## wolframite-type GaO4Ta (P2/c), Sc_Ga, 1 of 4 replaced
r²SCAN results
calculated widest gap near the Fermi level: 4.057 eV
calculated gap between filled and empty levels: 4.057 eV
measured: undoped GaO4Ta (P2/c): band gap = 4.61 eV (powder, diffuse reflectance)